First-principles data

crystal	space group	system	functional	result	lab value
monoclinic Ir2PdNiGe4	Pm	-	PBEsol	density ρ 11.62 g/cc; mean nearest-neighbor separation 2.427 Å; lattice parameter along the a axis 5.490 Å; cell length b 3.585 Å; length of lattice vector c 6.099 Å; β (conventional cell) 90.30 °	-
tetragonal ScPb2SbO6	P4/mmm	P4/mmm atomic arrangement with 67% mixed pairs	PBEsol	density ρ 8.445 g/cc; mean nearest-neighbor separation 2.159 Å	-
α-caesium tin iodide	Pm-3m	under uniaxial strain of -1.6% in the [001] direction	r2SCAN	density ρ 4.370 g/cc; mean nearest-neighbor separation 3.356 Å; minimum first-shell distance around I 3.071 Å; distance from I to its farthest first-shell neighbor 3.127 Å; mean strain normal to the load axis 0.186 %	-
orthorhombic cobalt monoaluminide (CoAl)	Pmm2	Pm starting geometry	PBE	density ρ 5.827 g/cc; mean nearest-neighbor separation 2.430 Å; lattice parameter along the a axis 3.063 Å; cell length b 4.044 Å; length of lattice vector c 7.905 Å; shortest interatomic distance involving Co 2.387 Å	CoAl (cubic, Pm-3m): density = 6.04 g/cm³ (theoretical density)
rhombohedral GaAlO3	R3c	-	PBEsol	density ρ 5.272 g/cc; mean nearest-neighbor separation 1.885 Å; lattice parameter along the a axis 4.890 Å; length of lattice vector c 13.20 Å; shortest interatomic distance involving Ga 1.916 Å	-
trigonal LaIn2N3	P-3m1	P3m1 atomic arrangement with 33% mixed pairs	PBEsol	density ρ 7.973 g/cc; mean nearest-neighbor separation 2.408 Å; lattice parameter along the a axis 3.478 Å; length of lattice vector c 16.33 Å	-
CdTa2O6	P42/mnm	-	PBEsol	density ρ 8.495 g/cc; mean nearest-neighbor separation 2.013 Å; lattice parameter along the a axis 4.864 Å; length of lattice vector c 9.423 Å; mean distance between the cadmium site and the 6 closest atoms 2.279 Å	-
tetragonal lead(II) zirconate (PbZrO3)	P4mm	-	PBEsol	density ρ 7.986 g/cc; mean nearest-neighbor separation 2.130 Å; lattice parameter along the a axis 4.114 Å; mean distance between the zirconium site and the 5 closest atoms 2.061 Å	PbZrO3 (Pbam): density = 8.3 g/cm³
cubic rhodium triantimonide (RhSb3)	Im-3	-1.2% (001) biaxial strain	LDA	density ρ 8.124 g/cc; mean nearest-neighbor separation 2.577 Å; minimum first-shell distance around Sb 2.571 Å; distance from Sb to its farthest first-shell neighbor 2.948 Å; strain along the (001) plane normal 0.707 %	unstrained RhSb3 (skutterudite, Im-3): density = 7.9 g/cm³ (298 K, X-ray density)
tetragonal CrBrCl	P4/nmm	-	PBE	density ρ 4.035 g/cc; mean nearest-neighbor separation 2.803 Å; lattice parameter along the a axis 4.602 Å; length of lattice vector c 6.503 Å; mean distance between the chromium site and the 8 closest atoms 2.818 Å	-
rhombohedral Ga3SbTe6	R3m	-	r2SCAN+D3(BJ)	density ρ 6.457 g/cc; mean nearest-neighbor separation 2.823 Å; lattice parameter along the a axis 4.065 Å; length of lattice vector c 59.10 Å; mean distance between the gallium site and the 6 closest atoms 2.860 Å	-
CaF2-type nickel disilicide	-	-	PBE	density ρ 4.710 g/cc; mean nearest-neighbor separation 2.360 Å; lattice parameter along the a axis 5.451 Å; mean distance between the nickel site and the 8 closest atoms 2.360 Å	density = 4.8 g/cm³ (cubic, calculated from X-ray lattice constants), a = 5.395 Å (fluorite)
tetragonal Sn2O	I41/amd	-	PBEsol	density ρ 7.321 g/cc; mean nearest-neighbor separation 2.387 Å; lattice parameter along the a axis 5.091 Å; length of lattice vector c 8.870 Å; mean distance between the oxygen site and the 6 closest atoms 2.496 Å	-
SnVSe4	Pc	-	PBEsol	density ρ 6.077 g/cc; mean nearest-neighbor separation 2.559 Å; lattice parameter along the a axis 6.933 Å; cell length b 6.018 Å; length of lattice vector c 6.408 Å; β (conventional cell) 97.14 °	-
Sc2BiO4Br	P4/mmm	-	PBEsol	density ρ 5.108 g/cc; mean nearest-neighbor separation 2.171 Å; lattice parameter along the a axis 3.888 Å; length of lattice vector c 9.523 Å; mean distance between the bromine site and the 2 closest atoms 2.619 Å	-
Ru4AlGaO8	F-43m	-	PBEsol	density ρ 7.067 g/cc; mean nearest-neighbor separation 1.903 Å; lattice parameter along the a axis 8.393 Å; mean distance between the ruthenium site and the 6 closest atoms 2.088 Å	-
hexagonal ZnLa2P2Te	P-6m2	-	PBE	density ρ 4.382 g/cc; mean nearest-neighbor separation 2.640 Å; lattice parameter along the a axis 4.596 Å; length of lattice vector c 11.04 Å; mean distance between the zinc site and the 2 closest atoms 2.214 Å	-
Li2Zn4PtNi	R-3m	-	PBE	density ρ 8.145 g/cc; mean nearest-neighbor separation 2.546 Å; lattice parameter along the a axis 4.239 Å; length of lattice vector c 20.80 Å; mean distance between the zinc site and the 8 closest atoms 2.599 Å	-
hexagonal Ag3In	P-6m2	-	PBEsol	density ρ 10.03 g/cc; mean nearest-neighbor separation 2.868 Å; lattice parameter along the a axis 3.010 Å; length of lattice vector c 9.254 Å; shortest interatomic distance involving Ag 2.843 Å	-
cubic elemental iron (Fe)	Fm-3m	-	PBEsol	density ρ 9.368 g/cc; mean nearest-neighbor separation 2.410 Å; lattice parameter along the a axis 3.408 Å; mean distance between the iron site and the 12 closest atoms 2.410 Å	a = 3.59 Å (fcc, metastable fcc phase); Fe (Im-3m): density = 7.86 g/cm³ (pure)
rhombohedral Y3AlO6	R3	-	PBEsol	density ρ 5.191 g/cc; mean nearest-neighbor separation 2.031 Å; lattice parameter along the a axis 5.520 Å; length of lattice vector c 14.17 Å; mean distance between the yttrium site and the 6 closest atoms 2.276 Å	-
trigonal RhPt2Ni	P3m1	-	r2SCAN	density ρ 16.19 g/cc; mean nearest-neighbor separation 2.601 Å; lattice parameter along the a axis 2.728 Å; length of lattice vector c 8.778 Å; mean distance between the rhodium site and the 12 closest atoms 2.691 Å	-
monoclinic diindium trioxide (In2O3)	C2/m	-	PBE	density ρ 6.693 g/cc; mean nearest-neighbor separation 2.111 Å; lattice parameter along the a axis 12.32 Å; cell length b 3.364 Å; length of lattice vector c 6.923 Å; β (conventional cell) 106.2 °	In2O3 (cubic, Ia-3): density = 7.18 g/cm³ (298 K)
cubic Hf4Co7Ge6	Im-3m	-	PBEsol	density ρ 11.11 g/cc; mean nearest-neighbor separation 2.486 Å; lattice parameter along the a axis 7.759 Å; mean distance between the hafnium site and the 12 closest atoms 2.768 Å	-
monoclinic Co2PtRuSi4	Pm	-	PBEsol	density ρ 8.629 g/cc; mean nearest-neighbor separation 2.303 Å; lattice parameter along the a axis 5.419 Å; cell length b 3.059 Å; length of lattice vector c 6.111 Å; β (conventional cell) 90.29 °	-
BaSnF4	P4/nmm	-	rev-vdW-DF2	density ρ 5.279 g/cc; mean nearest-neighbor separation 2.344 Å; lattice parameter along the a axis 4.392 Å; length of lattice vector c 10.83 Å; mean distance between the barium site and the 4 closest atoms 2.643 Å	density = 5.15 g/cm³ (tetragonal, X-ray density), a = 4.344, c = 11.232 Å (tetragonal, powder, precipitated and leached in water, crystallites about 14 by 46 nm, X-ray diffraction)
hexagonal ordered Li3P0.5As0.5	P-6m2	-	PBE	density ρ 1.999 g/cc; mean nearest-neighbor separation 2.496 Å; lattice parameter along the a axis 4.296 Å; length of lattice vector c 7.670 Å; mean distance between the Li site and its first-shell neighbors 2.715 Å	-
cubic elemental manganese (Mn)	Im-3m	-	PBEsol	density ρ 8.722 g/cc; mean nearest-neighbor separation 2.386 Å; lattice parameter along the a axis 2.755 Å; mean distance between the manganese site and the 8 closest atoms 2.386 Å	Mn (bcc): density = 7.47 g/cm³
calcium magnesium disilicate diopside	-	-	LDA	density ρ 3.380 g/cc; mean nearest-neighbor separation 1.725 Å; lattice parameter along the a axis 9.674 Å; cell length b 8.769 Å; length of lattice vector c 5.211 Å; β (conventional cell) 105.7 °	density = 3.29 g/cm³ (diopside, specific gravity), a = 9.747, b = 8.932, c = 5.249 Å (powder XRD, on the paper's own axes)
orthorhombic B4N3As	Pmm2	-	PBEsol	density ρ 4.407 g/cc; mean nearest-neighbor separation 1.647 Å; lattice parameter along the a axis 2.748 Å; cell length b 5.637 Å; length of lattice vector c 3.897 Å; mean distance between the arsenic site and the 4 closest atoms 1.937 Å	-
rhombohedral AgSbSn2O6	R3	-	PBE	density ρ 6.292 g/cc; mean nearest-neighbor separation 2.097 Å; lattice parameter along the a axis 5.560 Å; length of lattice vector c 16.65 Å	-
cubic MnFe	Pm-3m	-	PBE	density ρ 8.285 g/cc; mean nearest-neighbor separation 2.434 Å; lattice parameter along the a axis 2.811 Å; mean distance between the manganese site and the 8 closest atoms 2.434 Å	-